Simulation summary

With SevenNet-0 (machine-learned potential), we obtain for AcAg2BSeS3 [P1] a bulk modulus B_0 of 55 GPa.
Calculations on tetragonal Al1 Cu1 Te4 Zn2 [I-42m, no. 121] with PBEsol (remark: doubtful) yield a static dielectric constant κ of 12.
With r2SCAN, we obtain for InGeGaTe3 [I4mm] (+2% biaxial strain in the (100) plane) a volume per atom of 29 Å3/atom.
Calculations on Hg2SSe [P-4m2] with SCAN+rVV10 yield a calculated band gap of 0.0 eV.
Calculations on rhombohedral Cu5 Ge1 [R32, no. 155] (+1.6% biaxial strain in the (0001) plane) with PBEsol yield an average DOS within approximately ±0.2 eV of the Fermi level of 0.299 states/eV per atom, an E_strain of 5.147 meV per atom and a mean biaxial stress (tension positive) of 4.067 GPa.
Calculations on hexagonal Ba1 Li1 Sb1 [P6_3/mmc, no. 194] with PBEsol yield a ΔH_f of -1.0 eV atom⁻¹.
Calculations on Heusler TaCo2Ga (-2.4% biaxial strain in the (001) plane) with HSE06 yield an average DOS within approximately ±0.2 eV of the Fermi level of 0.166 states/eV per atom, a spin polarisation in the vicinity of the Fermi level of 56.83 %, a highest spin moment of any atom of 1.328 Bohr magnetons, an E_strain of 13.76 meV per atom and a mean biaxial stress (tension positive) of -7.182 GPa.
With r2SCAN+SOC, we obtain for rhombohedral Ba2 Si1 Zn1 [R3m, no. 160] an average DOS within approximately ±0.2 eV of the Fermi level of 0.633 states/eV per atom and an average v_F of 2.497 10⁵ m/s.
Calculations on Sc2ZnSnN4 [Pm] with PBEsol (remark: doubtful) yield a directional harmonic mean hole mass ⟨1/m_h*⟩⁻¹ of 1.608 m₀.
With TASK, we obtain for wurtzite beryllium oxide a calculated band gap of 10.0 eV. Experiment gives BeO (P63mc) a band gap of 10.6 eV (wurtzite).
Calculations on tetragonal Al2 Sc1 Sn1 [P4/mmm, no. 123] (on the lattice of Mg2ScSn) with r2SCAN yield a phonon-limited basal-plane resistivity at room temperature of 25.17 μΩ·cm, a ρ_c (phonon-limited, 300 K) of 21.00 μΩ·cm, an electron-phonon interaction constant lambda of 0.837 and an average distance an electron travels between collisions at room temperature of 4.974 nm.
With r2SCAN, we obtain for Cs4TlBr5 [I4] (-0.5% biaxial strain in the (001) plane) a static dielectric constant κ of 7.
Calculations on orthorhombic K2 Li1 Na1 Te4 Zn2 [C222, no. 21] with WC yield a ΔH_f of -0.8 eV atom⁻¹.
With MS0, we obtain for rhombohedral F6 Ge1 Pd1 [R-3m, no. 166] (remark: doubtful: it relaxed to a cell whose proportions differ from the given one's by over 8%) a ΔH_f of -1.5 eV atom⁻¹.
With vdW-DF2, we obtain for Cd2HgS2Te [Imm2] a volume per atom of 32 Å3/atom.
Calculations on SnGeSi4 [I-4m2] (-0.75% biaxial strain in the (001) plane) with HSE06 yield a calculated band gap of 0.9 eV.
Calculations on orthorhombic Nb1 Pt1 [Pmma, no. 51] (+1.8% shear strain between [010] and [001]) with HSE06 (remark: without LO-TO splitting) yield a highest Γ-point phonon frequency of 209 cm^-1.
With SG4, we obtain for wurtzite zinc sulfide (+0.75% shear strain between [0001] and [1-100]) a lowest zone-center optical phonon frequency (negative if imaginary) of 65.33 cm^-1, an ε_∞ (isotropic average) of 5.955 and an orientationally averaged refractive index in the long-wavelength limit of 2.440. Experimentally, unstrained ZnS (phase not stated) has an electronic permittivity of 5.14 (298 K). Experimentally, unstrained ZnS (zincblende, F-43m) has a refractive index of 2.36 (single crystal, n0).
With MEAM (force field), we obtain for tetragonal Cr1 Mn2 Ni1 [P4/mmm, no. 123] (+0.75% uniaxial strain along [100]) (remark: without LO-TO splitting) a highest Γ-point phonon frequency of 291 cm^-1.
With r2SCAN+D3(BJ)-ATM, we obtain for tetragonal Cu1 Lu1 O1 Te1 [P4/nmm, no. 129] a volume per atom of 18 Å3/atom.
With HSE06, we obtain for Ga4P3Sb [Amm2] a calculated band gap of 0.8 eV.
With r2SCAN, we obtain for monoclinic Bi2 Cu1 O6 V1 [C2/m, no. 12] (on the lattice of CuBi2MnO6) (remark: doubtful: a control may not isolate what it is meant to, or may not be quite as described) a magnetization M of 0.2 μ_B/atom.
Calculations on trigonal Ag2 Al4 Cu1 Rh1 [P3m1, no. 156] with r2SCAN yield a lowest zone-center optical phonon frequency (negative if imaginary) of 47.81 cm^-1.
Calculations on tetragonal Ni2 Ru1 Ti1 [P4/mmm, no. 123] with PBEsol yield a (ρλ)_avg over directions of 8.200 10⁻¹⁶ Ω m², an in-plane ρ_0 × λ (⊥ c) of 9.453 10⁻¹⁶ Ω m², a ρ × λ parallel to the c axis of 6.482 10⁻¹⁶ Ω m², a Poisson's ratio ν_H in the Hill approximation of 0.305, a polycrystalline longitudinal elastic wave velocity v_l of 6.410 km s⁻¹ and a polycrystalline shear wave velocity of 3.397 km s⁻¹.